Simulation summary

Calculations on zinc blende BP (+1% strain applied along the [110] axis) with DFT (r2SCAN) yield an average volume per atom of 11.8 A^3/atom. Experiment gives unstrained BP (F-43m) a volume of 11.68 Å³/atom (diffraction). Calculations on rhombohedral Sc₂SeS (R3m) with r²SCAN+rVV10 yield an average volume per atom of 18.8 A^3/atom. Calculations on tetragonal Sr₂Ca₂Sb₂S (I4/mmm) with rev-vdW-DF2 yield an average volume per atom of 32.7 A^3/atom. With hybrid DFT (HSE06), we obtain for cubic Cs₂KCoH₆ (Fm3̄m) an average volume per atom of 16.4 A^3/atom.